| Formula | Symmetry | System | Method | Remark | Result | experiment |
|---|---|---|---|---|---|---|
| α-quartz SiO2 | P3121 | - | rigid-ion Morse (force field) | - | volume 13 Å³ per atom | volume = 12.58 Å³/atom (diffraction) |
| InBAsSb | Pmm2 | (001) in-plane biaxial strain of -0.5% | PBE+D3 | - | density of states within about 0.2 eV of the Fermi level 0.433 states/eV per atom; mean Fermi velocity 6.488 10⁵ m/s | - |
| scheelite-type hafnium germanate | - | uniaxial strain ∥ [100]: -1.5% | PET-OMat-S (machine-learned potential) | - | volume 10 Å³ per atom | unstrained HfGeO4 (I41/a): volume = 10.34 Å³/atom (diffraction) |
| Au4Ga4S3Se5 | P3m1 | - | PBE+D3(BJ) | - | density of states within about 0.4 eV of the Fermi level 0.486 states/eV per atom | - |
| TaRuNiAl | P4mm | - | DFT-PBEsol | - | bulk modulus 209 GPa | - |
| alpha-AgSbS2 | C2/c | +1.5% uniaxial strain along [001] | DFT (r2SCAN) | - | lattice constant a 12.73 Å; lattice constant b 4.583 Å; lattice constant c 13.46 Å; density 5.025 g/cm³; mean distance to the nearest neighbour 2.457 Å; shortest distance from Ag to its first shell of neighbours 2.390 Å | AgSbS2 (C2/c): a = 12.859, c = 13.227 Å (295 K, powder XRD, on the paper's own axes); unstrained AgSbS2 (miargyrite, C2/c): density = 5.19 g/cm³ |
| SiNb3C2N2 | P-6m2 | - | MACE-MPA-0 (machine-learned potential) | - | formation energy -0.4 eV per atom | - |
| 3C-germanium carbide | - | - | DFT (r2SCAN) | - | energy relative to the Cm structure -405.7 meV/atom | - |
| copper cobalt tin selenide | Fmm2 | at 4.5 GPa | DFT-PBEsol | - | density of states within about 0.4 eV of the Fermi level 0.493 states/eV per atom; largest spin moment on one atom 1.638 μB | - |
| Cd4SeTe3 | Cc | - | DFT-PBE | doubtful: it includes the strain energy of another functional's geometry | energy relative to the Cm order with 42% unlike pairs -1.255 meV/atom | - |
| NiO | - | sheet, +1.5% biaxial strain in its plane | DFT-PBEsol | - | magnetic moment 0.6 μB per atom | - |
| barium calcium titanium oxide BaCaTi2O6 | P4/mmm | uniaxial strain ∥ [001]: -2% | PW91 | - | theoretical smallest direct gap 1.965 eV | - |
| fluorite-type mercury(II) fluoride | - | at 5 GPa | SevenNet-l3i5+D3(BJ) (machine-learned potential) | - | volume 14 Å³ per atom | HgF2 (Fm-3m) at ambient pressure: volume = 14.17 Å³/atom (diffraction) |
| barium strontium hafnium oxide BaSrHf2O6 | Amm2 | - | DFT-PBE | - | lattice constant a 8.356 Å; lattice constant b 5.909 Å; lattice constant c 5.909 Å; density 7.717 g/cm³; mean distance to the nearest neighbour 2.249 Å | - |
| Al2PSb | R3m | (0001) in-plane biaxial strain of -0.8% | DFT-PBE | - | lowest optical phonon at the zone centre (negative if imaginary) 76.90 cm⁻¹ | - |
| CuF2 | - | sheet, +2.4% biaxial strain in its plane | rSCAN | - | magnetic moment 0.3 μB per atom | - |